According to r²SCAN+SOC, Mg2SeTe (R3m) has an average volume per atom of 29.9 Å3/atom.
According to PBEsol, Sn2Ge5C (#156) has an average volume per atom of 22.7 Å3/atom.
At the PET-OMat-S (machine-learned potential) level, Ti2NBr (#187) (under biaxial strain of -1% in the (0001) plane) shows an average volume per atom of 13.5 Å3/atom.
According to PET-OMAD-S+D3(BJ) (machine-learned potential), GaNbS4 (#10) (under biaxial strain of -0.5% in the (100) plane) has an average volume per atom of 18.0 Å3/atom.
According to PBE+D3, In3Ga2P4As (#160) (P = 4 GPa) has an average volume per atom of 23.4 Å3/atom.
At the PBEsol level, Pb2SrInO6 (#225) shows an average volume per atom of 15.9 Å3/atom.
At the PBE level, Tl2Te5 (#87) shows an average volume per atom of 37.4 Å3/atom.
According to PBEsol, Ta3BiN4O4 (#8) has an average volume per atom of 14.2 Å3/atom.
According to PBEsol+D3, TlGaPAs (#25) has an average volume per atom of 24.4 Å3/atom.
According to PBEsol, Mg4CGe (#123) has an average volume per atom of 17.3 Å3/atom.
At the PET-OMAD-S (machine-learned potential) level, SnBi2Te4 (#66) shows an average volume per atom of 33.9 Å3/atom.
At the r²SCAN+D4 level, Ga3AlAs3P (#38) shows an average volume per atom of 21.9 Å3/atom.
At the PET-OMAD-S+D3(BJ) (machine-learned potential) level, Ga4SeS3 (#156) (under biaxial strain of +3.6% in the (0001) plane) shows an average volume per atom of 22.0 Å3/atom.
At the r2SCAN level, BaPbTi2O6 (P4/mmm) shows an average volume per atom of 12.4 Å3/atom.
According to PET-OMat-S (machine-learned potential), Mn2SSe (P-6m2) (at 15 GPa) has an average volume per atom of 12.8 Å3/atom.
At the r2SCAN level, WP2 (C2/m) (-2.4% uniaxial strain along [001]) shows an average volume per atom of 14.6 Å3/atom. Measurements on unstrained WP2 (C2/m) find a volume of 14.60 Å³/atom (diffraction).
At the PBEsol level, Sr2FeTaO6 (#123) shows an average volume per atom of 12.3 Å3/atom. When Sr2FeTaO6 (P21/c) is measured, the volume is 12.57 Å³/atom (diffraction).
According to PBE, SnGeSi4N8 (#6) (under biaxial strain of +0.8% in the (001) plane) has an average volume per atom of 12.0 Å3/atom.
According to PBE, BaSrTi2O6 (#123) (uniaxially strained by -0.8% along [001]) has an average volume per atom of 12.6 Å3/atom.
According to TPSS, cubic perovskite SnHfO3 has an average volume per atom of 14.0 Å3/atom.
At the r2SCAN level, BiSi3 (#229) (under biaxial strain of +1% in the (001) plane) shows an average volume per atom of 21.2 Å3/atom.
At the PET-MAD-S 1.6 (machine-learned potential) level, InGaAlN3 (#8) shows an average volume per atom of 12.3 Å3/atom.
According to PBE, zinc-blende BP (F-43m) has an average volume per atom of 11.7 Å3/atom. In the lab, it shows a volume of 11.68 Å³/atom (diffraction).
According to rSCAN, wurtzite GaN (#186) has an average volume per atom of 11.4 Å3/atom. Experimentally, GaN (P63mc) has a volume of 11.52 Å³/atom (diffraction).
At the PET-MAD-S 1.6+D3(BJ) (machine-learned potential) level, Hf2ZrTiO8 (#21) (under biaxial strain of +0.5% in the (001) plane) shows an average volume per atom of 13.4 Å3/atom.
According to PBEsol, Cu3TaAs2I2 (Cmm2) (+1.5% biaxial strain in the (010) plane) has an average volume per atom of 24.3 Å3/atom.
According to SevenNet-l3i5+D3(BJ) (machine-learned potential), LaScO3 (#156) has an average volume per atom of 13.8 Å3/atom. Experimentally, LaScO3 (Pnma) has a volume of 13.31 Å³/atom (diffraction).
According to LDA, α-BiI (#12) has an average volume per atom of 37.9 Å3/atom. When it is measured, the volume is 39.31 Å³/atom (diffraction).
At the optB88-vdW level, TaSi (#194) (P = 4.5 GPa) shows an average volume per atom of 20.3 Å3/atom.
According to LDA, AlBN2 (#12) has an average volume per atom of 10.4 Å3/atom.
According to r2SCAN, CsKCdSe2 (P-4m2) has an average volume per atom of 35.6 Å3/atom.
At the optB88-vdW level, GeSSe (#156) shows an average volume per atom of 22.0 Å3/atom.